Computed values

compound & space group & measured & functional & remark & net spin moment [μ_B/atom] \\
\hline
Ti$_6$CN$_3$ & P2$_1$/m & - & r2SCAN meta-GGA & - & 0.00 \\
Gd2Co7-type La$_2$Ni$_7$ & - & La2Ni7 (P63/mmc): saturation moment per atom 0.06778 μB (polycrystal, in a saturating field, 5 K, magnetisation to 9 T) & r2SCAN meta-GGA & the magnetic order is undecided & 0.15 \\
Ba-Zn-In compound BaZnIn & Pnma & - & r2SCAN meta-GGA & - & 0.00 \\
cristobalite-type BAsO$_4$ & - & - & r2SCAN meta-GGA & - & 0.00 \\
lanthanum nickel sulfide La$_2$NiS & C2/m & - & r2SCAN+rVV10 & - & 0.00 \\
Ba5Co5O14 & P-3m1 & - & r2SCAN meta-GGA & - & 0.46 \\
BiCd$_2$O$_2$(AsO$_4$) & Cmc2$_1$ & - & r2SCAN meta-GGA & - & 0.00 \\
calcium manganese vanadium oxide CaMn$_3$V$_4$O$_{12}$ & Im$\bar{3}$ & - & r2SCAN meta-GGA & - & 0.95 \\
Sr7Mn4SnSb4O24 & P1 & - & HSE06 hybrid DFT & - & 0.40 \\
yttrium nickel silicide Y$_2$Ni$_{12}$Si$_7$ & P$\bar{6}$ & - & r2SCAN meta-GGA & - & 0.00 \\
Zn8In7BP8S8 & P1 & - & HSE06 hybrid DFT & - & 0.00 \\
Cu$_3$AsSe$_2$S$_2$ & C2 & - & r2SCANh & - & 0.00 \\
Ag$_4$TeS$_5$ & P$\bar{1}$ & - & r2SCAN+rVV10 & - & 0.00 \\
strontium zirconium nitride Sr$_4$ZrN$_4$ & P$\bar{1}$ & - & HSE06 hybrid DFT & - & 0.00 \\
Li-Sn-Bi compound Li$_5$Sn$_2$Bi & I4/mmm & - & r2SCAN+rVV10 & - & 0.00 \\
Hg$_7$Cd$_8$TaTe$_8$Se$_8$ & P1 & - & r2SCAN+rVV10 & the magnetic order is undecided & 0.00 \\